First-principles data

Formula & Symmetry & Case & Functional & Result & measured \\
\hline
SnSi₂CGe₂ & No. 156 & at 8 gigapascals & LDA (VWN) & density of states within about 0.2 eV of the Fermi level 0.354 states/eV per atom & - \\
BN & No. 42 & ε_biax = +3% in the (010) plane & GFN1-xTB (tight binding) & computed band gap 3.6 eV & unstrained BN (hexagonal, P63/mmc): band gap 6.4 eV (approximate) \\
BaVO2S & P4/mmm & - & CHGNet 0.3.0 (machine-learned potential) & lowest optical phonon at the zone centre (negative if imaginary) -470.4 cm⁻¹ & - \\
1T-SnSe₂ & No. 164 & - & PBEsol0 & computed band gap 1.5 eV & band gap 1.0 eV (1T layered hexagonal (trigonal), optical absorption) \\